Simulation summary

[PBEsol] rock salt titanium mononitride (No. 225), C(N) center, 1 of 16 replaced: substitution energy E_sub = 1.89 eV
[HSE06] Pb2SSe (Pmn21), (100) surface, 8.6 Å film: electron affinity χ = 3.29 eV
[MACE-MPA-0 (machine-learned potential)] SnO2 (R32): volume = 26.8 Å^3/atom; vs measured: SnO2 (P42/mnm): volume = 11.92 Å³/atom (diffraction)
[SevenNet-0 (machine-learned potential)] gamma-Si3N4 (Fd-3m), neutral N vacancy, 28-atom cell, N-rich: defect formation energy = 5.51 eV
[LDA] manganese bismuth (MnBi) (No. 194), (11-20) facet, 8.3 Å thick: degree of spin polarisation around E_F = -7.55 %, largest local spin magnetic moment μ_spin = 3.453 Bohr magnetons
[HSE06@PBE] CsCl-type rubidium chloride, (110) facet, 8.2 Å thick: calculated direct band gap = 5.447 eV; vs measured: bulk RbCl (NaCl structure, Fm-3m): band gap = 8.5 eV
[PBE] YSc2In2N5 (No. 12), (100) facet, 9.5 Å thick: ⟨d_NN⟩ = 2.192 Å, slab thickness between the outermost nuclei = 8.144 Å, smallest interatomic separation = 2.025 Å
[PET-OMAD-S (machine-learned potential)] MgSiN2 (P3m1): bulk modulus K = 157 GPa; vs measured: MgSiN2 (Pna21): bulk modulus = 184 GPa (powder)
[PET-OMat-S (machine-learned potential)] Al2PAs (No. 115), Zn(Al) center (next to 4 P), 1 of 16 replaced: substitution energy E_sub = 1.06 eV
[r2SCAN] TiPS3 (No. 148), ultrathin sheet, 1 monolayer: E_vac − E_F = 4.12 eV
[r2SCAN] CaAg (No. 63), V(Ca)^0 center, in the calcium-rich limit, using a cell of 24 atoms: defect formation energy = 1.99 eV
[PBE] Ge3Si (No. 8), Sb(Ge) center (site 2 of 6), 1 of 24 replaced: a = 14.96 Å, cell parameter along the b axis = 4.047 Å, cell parameter along the c axis = 7.010 Å, doped-site bond distance d_avg, averaged over the 4 nearest neighbours = 2.642 Å, change in cell volume per atom = 2.100 %
[PET-OMat-S (machine-learned potential)] Li2RhGa (No. 216), (110) facet, 4.2 Å thick: surface formation energy = 0.84 J/m^2
[rSCAN] TaSiC2 (No. 186), Al(Si) center, 1 of 8 replaced (remark: doubtful: it includes the strain energy of another functional's geometry): substitution energy E_sub = -0.65 eV
[r2SCAN] Ti2Ga (No. 194), Zn(Ga) center, 1 of 12 replaced: substitution energy E_sub = 1.00 eV
[PBE] Ba2TiO4 (I4/mmm), neutral H interstitial, 35-atom cell, from the pure elements: defect formation energy = 2.39 eV